Simulation summary

* LaSb2 (P4/nmm): r2SCAN (remark: doubtful: it relaxed to a cell whose proportions differ from the given one's by over 8%) heat of formation -0.90 eV per atom; vs lab value: LaSb2 (Cmce): formation enthalpy = -276 kJ/mol (300 K, direct-reaction isoperibol calorimetry)
* Sr3CaS4 (P4/mmm): LDA heat of formation -2.31 eV per atom